DFT results

1. Ni2O3 in Cc, no. 9: r2SCAN+U magnetization M 0.40 Bohr magnetons per atom
2. double perovskite MoMnBa2O6: r2SCAN highest magnetic moment on any atom 4.13 Bohr magnetons, saturation magnetisation μ_0M_s 0.00 T, min(E_non-FM) − EFM -23 meV per magnetic atom [experiment: ordered moment = 3.87 μB (for Mn, 1.5 K, neutron powder diffraction)]